Computed values

PbCdSe2 (space group R-3m) by DFT-PBEsol (remark: doubtful) → static dielectric constant 64.9
Li2CaGeO4 (space group I-42m), +1.5% biaxial strain in the (001) plane by DFT-r2SCAN → volume 10.9 Å³/atom [experimental value: unstrained Li2CaGeO4 (I-42m): volume 10.89 Å³/atom (diffraction)]
K3LiI4 (space group Pm-3m) by rSCAN → electron effective mass 0.38 m_e
CdCl2 (space group R-3m), uniaxially strained by +1.6% along [11-20] by PET-MAD-S 1.6+D3(BJ) (machine-learned potential) → lowest optical phonon at the zone centre (negative if imaginary) 131.0 cm⁻¹, mean lattice thermal conductivity at 300 K 2.458 W/(m K), lattice thermal conductivity across the c axis at 300 K 3.167 W/(m K), lattice thermal conductivity along the c axis at 300 K 1.039 W/(m K), mean lattice thermal conductivity at 300 K with a single isotope of each element 2.477 W/(m K)
BaTe (space group Fm-3m), cell parameters taken from PbTe by mBJ → calculated smallest direct gap 1.782 eV
TaNb (space group Pm-3m), on the lattice of TaMo by DFT-PBEsol → mean distance to the nearest neighbour 2.768 Å, mean distance from the Nb site to its 8 nearest neighbours 2.768 Å
B11 ZrAg by DFT-PBE → density of states within about 0.2 eV of the Fermi level 0.575 states/eV per atom, mean Fermi velocity 4.862 10⁵ m/s
Cu2O (space group Pn-3m), +1% (001) biaxial strain by PET-OMat-S (machine-learned potential) → energy relative to the unstrained cell -0.233 meV/atom, mean in-plane stress, positive in tension -0.221 GPa
NaNbO2 (space group P63/mmc) by DFT-PBEsol → bulk modulus 159 GPa
LaSn2Pb (space group P4/mmm) by PET-OMAD-S (machine-learned potential) → bulk modulus 54 GPa
D022 TiAl3 by DFT-PBE → formation energy -0.41 eV/atom [experimental value: formation enthalpy -0.383 eV per atom (at 298 K, by direct reaction calorimetry)]
W3Re2 (space group R-3m) by DFT-PBE → density of states within about 0.2 eV of the Fermi level 0.699 states/eV per atom
Zn4SeS3 (space group P-43m) by DFT-PBE → energy of mixing from ZnSe and ZnS in the F-43m structure 7.911 meV/atom
AgBiS2 (space group R-3m) by DFT-PBEsol → shear modulus (Hill average) 20.90 GPa, Young's modulus (Hill average) 57.45 GPa, elastic constant C11 117.4 GPa, elastic constant C12 64.00 GPa, elastic constant C13 61.36 GPa
LiGaGe (space group P63mc) by DFT (LDA) → volume 16.5 Å³/atom [experimental value: volume 17.07 Å³/atom (diffraction)]
WPt2 (space group Immm) by DFT-PBEsol → transverse speed of sound in a polycrystal 2.730 km/s, elastic Debye temperature 367.9 K